First-principles data

With r2SCAN+rVV10, we obtain for monoclinic Cs2CuF4 [P21/c, No. 14] a largest atomic moment of 0.73 μB, a magnetisation of 0.00 T and a lead of parallel spins over the best other order of 0.0 meV per magnetic atom.
With r2SCAN meta-GGA, we obtain for cubic PuNi [Fd-3m, No. 227] a largest atomic moment of 4.00 μB, a magnetisation of 0.00 T, a size of the spin polarisation at Fermi level of 0.0 % and a lead of parallel spins over the best other order of -306 meV per magnetic atom.
With r2SCAN+U, we obtain for rhombohedral Ag2CrReO6 [R-3, No. 148] a largest atomic moment of 2.31 μB, a magnetisation of 0.00 T and a lead of parallel spins over the best other order of -50 meV per magnetic atom.
Calculations on TaSeS [P63mc] with r2SCAN+rVV10 yield a largest atomic moment of 0.33 μB, a magnetisation of 0.00 T and a lead of parallel spins over the best other order of -27 meV per magnetic atom.
Measurements on Ba2MgReO6 (Fm-3m) find a saturation moment per atom of 0.0307 μB (2 K, magnetometry at 7 T along the easy [110] axis). Calculations on Ba2MgReO6 [Fm-3m] with r2SCAN meta-GGA yield a largest atomic moment of 0.46 μB, a magnetisation of 0.09 T and a lead of parallel spins over the best other order of 11 meV per magnetic atom.
With r2SCAN meta-GGA, we obtain for hexagonal Na2CrNbO4 [P63/mmc, No. 194] a largest atomic moment of 2.41 μB, a magnetisation of 0.00 T and a lead of parallel spins over the best other order of -33 meV per magnetic atom.
Calculations on tetragonal manganese(II) chloride [P42/mnm, No. 136] with r2SCAN+U+rVV10 yield a largest atomic moment of 4.47 μB, a magnetisation of 0.00 T and a lead of parallel spins over the best other order of -34.1 meV per magnetic atom.
Calculations on tetragonal HfTaVO6 [P42nm, No. 102] with DFT (PBE) yield a largest atomic moment of 1.48 μB, a magnetisation of 0.22 T, a size of the spin polarisation at Fermi level of 100 % and a lead of parallel spins over the best other order of 5 meV per magnetic atom.
Calculations on trigonal Mg4NiS5 [P-3m1, No. 164] with r2SCAN meta-GGA (remark: the magnetic order is undecided) yield a largest atomic moment of 1.46 μB, a magnetisation of 0.14 T and a lead of parallel spins over the best other order of 0.0 meV per magnetic atom.
With r2SCAN meta-GGA, we obtain for Ni2VS4 [C2/m] a largest atomic moment of 1.32 μB, a magnetisation of 0.00 T and a size of the spin polarisation at Fermi level of 0.0 %.
In the lab, FeF3 (Fd-3m) shows an ordered moment of 3.32 μB (for Fe, by neutron scattering). In the lab, FeF3 (R-3c) shows a saturation magnetisation of 0.004 T (300 K, weak ferromagnetic moment). With DFT (PBE), we obtain for cubic iron(III) fluoride [Fd-3m, No. 227] a largest atomic moment of 3.85 μB, a magnetisation of 0.00 T and a lead of parallel spins over the best other order of -168 meV per magnetic atom.
Calculations on hexagonal TiVNi6 [P63/mmc, No. 194] with r2SCAN meta-GGA yield a largest atomic moment of 1.03 μB, a magnetisation of 0.13 T, a size of the spin polarisation at Fermi level of 74 % and a lead of parallel spins over the best other order of 26 meV per magnetic atom.
With r2SCAN+rVV10, we obtain for hexagonal K6MnS4 [P63mc, No. 186] a largest atomic moment of 4.19 μB, a magnetisation of 0.00 T and a lead of parallel spins over the best other order of -1 meV per magnetic atom.
Calculations on NaMnPt2O6 [Cmmm] with r2SCAN meta-GGA (remark: the magnetic order is undecided) yield a largest atomic moment of 2.93 μB, a magnetisation of 0.41 T, a size of the spin polarisation at Fermi level of 72 % and a lead of parallel spins over the best other order of 1.6 meV per magnetic atom.
Calculations on cubic Fe9Co4Si3 [P-43m, No. 215] with r2SCAN meta-GGA yield a largest atomic moment of 2.91 μB, a magnetisation of 1.70 T, a size of the spin polarisation at Fermi level of 19 % and a lead of parallel spins over the best other order of 82 meV per magnetic atom.
Calculations on hexagonal Np2Zr3Si4 [P63/mcm, No. 193] with r2SCAN meta-GGA yield a largest atomic moment of 3.35 μB, a magnetisation of 0.00 T, a size of the spin polarisation at Fermi level of 0.0 % and a lead of parallel spins over the best other order of -29 meV per magnetic atom.